Computed values

terbium sesquioxide (Tb2O3) (space group P-3m1, trigonal), +2% biaxial strain in the (0001) plane, other dimensions held; HSE06; largest single-site spin moment (m_max) 5.889 μB
ordered Mg0.5Cd0.25Zn0.25S (space group P3m1, trigonal), P3m1 order with 10% unlike pairs; PET-OMAD-S (machine-learned potential); ΔE relative to the P3m1 ordered structure (20% unlike pairs) -0.140 meV atom⁻¹
Mg2AlNbO6 (space group Fm-3m, cubic); revTPSS; volume 11.1 Å³/atom
Ga2Al2BAs5 (space group R3m, rhombohedral); PET-OMAD-S (machine-learned potential); ΔHf -0.17 eV/atom
Ba2PbBr3I3 (space group P-6, hexagonal); r2SCAN; ΔE vs. P-62m order -2.472 meV atom⁻¹
wurtzite indium(III) arsenide (space group P63mc, hexagonal), +2.25% shear strain between [0001] and [1-100]; PBEsol; calculated Eg 0.00 eV; vs observed: InAs (wurtzite, P63mc): band gap = 0.44 eV (nanostructure, 300 K, polarized photocurrent spectroscopy)
C8H12N4 (space group P-1, triclinic), +2.4% uniaxial strain along [001], other dimensions held; HSE06+D3 (remark: doubtful); harmonic mean of the directional hole effective masses 8.788 m_e
Pb3Mg2Se5 (space group R-3m), on the lattice of Pb3Cd2Se5; r2SCAN; CBM effective mass 0.31 m_e
ordered SrCaMg0.5Cd0.5P2 (space group Cm, monoclinic), +1% uniaxial strain along [100]; PBEsol; volume 24.3 Å³/atom
Ti3NbCo2 (space group P4/mmm, tetragonal); HSE06; lowest ω_opt(Γ) (< 0 if imaginary) 103.2 cm^-1
YTiF6 (space group Fm-3m), +1% biaxial strain in the (110) plane; r2SCAN (remark: doubtful: the cells may be in different spin or electronic states, so their differences needn't come from the stated change); total energy per atom referenced to zero strain -32.36 meV atom⁻¹; average in-plane stress (tensile positive) 0.704 GPa
In4Co (space group Ibam, orthorhombic), on the lattice of Mg4Co; PBEsol+DMFT; largest long-lived d-shell local moment in the paramagnetic state 0.311 μB; largest instantaneous d-shell magnetic moment 1.385 μB; QP mass enhancement 1.360
nickel monoxide (NiO) (space group R-3m, rhombohedral); HSE06; magnetic moment 0.00 μ_B/atom
LaNiNb2O7Cl (space group P4/mmm, tetragonal); PBEsol (remark: doubtful); volume 14.3 Å³/atom
Ga2Al2NP3 (space group Cm, monoclinic), +2% biaxial strain in the (100) plane; TPSS; calculated Eg 0.58 eV
NiAs-type scandium monotelluride (space group P63/mmc, hexagonal); SevenNet-0 (machine-learned potential); volume 25.6 Å³/atom
GaSbSe (space group Cm, monoclinic), at 4 GPa; GLLB-SC; CBM effective mass 0.51 m_e
Ag3VF7 (space group Cm); PET-OMat-S (machine-learned potential) (remark: without LO-TO splitting); highest Γ-point phonon frequency 579 cm^-1
SbN2F5 (space group Immm, orthorhombic); rev-vdW-DF2; ΔHf -1.69 eV/atom
CaSn2Se3 (space group P-3m1, trigonal); PBEsol; compression modulus 55 GPa
NdAlSi2 (space group P-3m1, trigonal); HISS; volume 20.4 Å³/atom
TlLi2BiCl6 (space group R-3, rhombohedral); r2SCAN; CBM effective mass 0.86 m_e
FeSi5 (space group I4/mcm, tetragonal), -1% biaxial strain in the (001) plane; HSE06; volume 12.6 Å³/atom
ordered In0.125Al0.875As0.875P0.125 (space group Cm, monoclinic), +3% biaxial strain in the (100) plane; PBEsol; harmonic mean of the directional hole effective masses 0.207 m_e; total energy per atom referenced to zero strain 18.95 meV atom⁻¹; average in-plane stress (tensile positive) 4.214 GPa
hafnium disulphide (HfS2) (space group P-6m2, hexagonal); HSE06+D3(BJ) (remark: doubtful); n at 589 nm 3.049; imaginary refractive index (589 nm) 0.478; vs observed: HfS2 (P-3m1): refractive index = 2.49
C2H7N3O2 (space group P-1, triclinic), +2.4% biaxial strain in the (010) plane; LMBJ; calculated Eg 5.16 eV
RbMnBi (space group P4/nmm); rev-vdW-DF2; volume 32.2 Å³/atom
MnAu (space group Pm-3m); r²SCAN+rVV10; calculated Eg 0.00 eV; vs observed: MnAu (phase not stated): band gap = 0 eV (metallic, no gap)
cubic double perovskite ScPb2TaO6, at 6 GPa; HSE06; CBM effective mass 0.27 m_e
elemental iron (Fe) (space group Fm-3m, cubic), +1% uniaxial strain along [111]; LDA (remark: doubtful); largest single-site spin moment (m_max) 0.277 μB; vs observed: unstrained Fe (γ, Fm-3m): ordered moment = 0.7 μB (for Fe, neutron diffraction)
AgSmSe2 (space group R-3m, rhombohedral); PBEsol; magnetic moment 1.25 μ_B/atom
Ga5ScN6 (space group Pmm2); r2SCAN; harmonic mean of the directional hole effective masses 0.512 m_e; VRH shear modulus G 87.59 GPa; E_VRH 225.9 GPa; isotropic Poisson ratio (VRH) 0.290; longitudinal wave speed cL in a polycrystal 7.308 km s⁻¹